Calculated properties

Sr2HfZrF12 (space group C222, #21) by PBE0-1/3 -> calculated E_g 10.68 eV
beta-zirconium (space group Im-3m, #229) by GGA-PBEsol -> atomic volume 21.8 A^3/atom [experiment: volume = 23.72 Å³/atom (diffraction)]
Cr3AlN2 (space group P63/mmc, #194) by r²SCAN -> formation energy from the elements -0.50 eV atom⁻¹
Cd3Be2STe4 (space group Cm, #8), +4.5% [010]/[100] shear strain by HSE06 -> calculated E_g 1.97 eV
C2Cl3N (space group Cmc21), at 3 GPa by r2SCAN+D4 -> direction-averaged hole mass m_h (harmonic mean) 1.825 mₑ
Sr2PtAuIn12 (space group I4/mmm, #139) by HSE03 -> calculated E_g 0.00 eV
FePdNi (space group Amm2, #38) by GGA-PBEsol -> volumetric mass density 9.995 g/cm³, mean distance to the closest neighbouring atom 2.524 Å, a-axis lattice constant 3.705 Å, b-axis length 3.614 Å, c 10.97 Å, ⟨d_NN⟩ (Pd site, 12-fold coordination) 2.598 Å
AlCrRh4Ga2 (space group P4/mmm, #123) by GGA-PBEsol -> atomic volume 13.3 A^3/atom
InGa3BAs5 (space group R3m, #160), external pressure of 4 GPa by mBEEF -> atomic volume 21.0 A^3/atom
Zr5Pt4Au (space group P4/mmm, #123) by GGA-PBEsol -> formation energy from the elements -0.85 eV atom⁻¹
Hg3Zn2S5 (space group R3m), +1% biaxial strain in the (11-20) plane by GGA-PBEsol -> total energy per atom referenced to zero strain 1.400 meV per atom, mean in-plane stress σ_∥ (positive = tensile) 1.049 GPa
ScBN2 (space group Pmma, #51) by rev-vdW-DF2 (remark: without LO-TO splitting) -> maximum zone-center phonon frequency (no LO-TO splitting) 1181 1/cm
CrPt4CoP (space group P4/mmm, #123) by LDA (VWN) -> calculated E_g 0.00 eV
Mg2Fe3Ga (space group R-3m, #166) by LDA -> N(E) within ~0.2 eV of E_F 1.034 states/eV per atom, DOS spin polarization near E_F -29.23 %, highest spin moment of any atom 1.734 μ_B, E_MCA (positive: easy axis, negative: easy plane) -0.183 meV per atom, magnetocrystalline anisotropy constant K (K > 0 for an easy axis) -2.203 MJ/m³, orbital part of the moment on the most strongly magnetic element 0.048 μ_B
titanite-type CaGe2O5 (space group C2/c, #15) by HSE06+BSE -> refractive index at 589 nm including excitonic effects 1.895
HgF (space group P63mc) by rev-vdW-DF2 -> atomic volume 17.6 A^3/atom [experiment: HgF (I4/mmm): volume = 18.25 Å³/atom (diffraction)]